Simulation summary

formula & symmetry & observed & functional & remark & result \\
\hline
cubic Rh$_{3}$Zn & Pm$\bar{3}$m & - & DFT-PBE & - & formation enthalpy -0.10 eV/atom \\
tetragonal Na$_{2}$O$_{4}$S & I$\bar{4}$2d & Na2O4S (Cmcm): volume 12.57 Å³/atom (diffraction) & DFT-PBE & - & volume 14.6 Å³/atom \\
cubic NaPt$_{2}$Sc & Fm$\bar{3}$m & - & DFT-r2SCAN & - & volume 17.1 Å³/atom \\
CaLu4CoO8 & Pmc21 & - & r2SCAN+U & the magnetic order is undecided & largest site-resolved magnetic moment 2.55 μB; μ$_{0M}$ 0.20 T; energy change from FM to the most stable non-FM ordering 0.0 meV per magnetic atom \\
cubic Co$_{7}$Si$_{6}$U$_{4}$ & Im$\bar{3}$m & - & DFT-r2SCAN & - & volume 15.3 Å³/atom \\
t-LaNbO$_{4}$ & - & - & DFT-r2SCAN & - & r2SCAN electronic dielectric constant 4.33 \\
cubic Ba$_{4}$Ge$_{15}$Si$_{8}$ & Pm$\bar{3}$n & - & DFT-r2SCAN & - & volume 23.1 Å³/atom \\
tetragonal CrFeO$_{4}$ & I$\bar{4}$ & - & DFT-r2SCAN & - & mass per unit volume 2.45 g/cm^3; cohesive energy per atom 4.96 eV/atom \\
trigonal FeKO$_{6}$Te & P312 & - & r2SCAN+rVV10 & - & total magnetic moment per atom 0.00 μ_B/atom \\
V5O11 & P-1 & - & DFT-r2SCAN & - & mass per unit volume 3.55 g/cm^3; E$_{hull}$ (compound itself excluded from the hull) 33 meV per atom; cohesive energy per atom 5.96 eV/atom \\
rhombohedral Cl$_{6}$K$_{2}$Ni & R$\bar{3}$m & - & r2SCAN+rVV10 & - & total magnetic moment per atom 0.00 μ_B/atom \\
orthorhombic CrS$_{3}$Sb & Pnma & - & DFT-r2SCAN & - & current spin polarization along the optimal direction 0.0 %; maximum altermagnetic splitting ΔE$_{max}$ 0.00 eV; average AM spin splitting 0.000 eV; altermagnetic (AM) stabilisation energy ΔE = min(E$_{non}$-AM) − min(E$_{AM}$) -3.1 meV per magnetic atom \\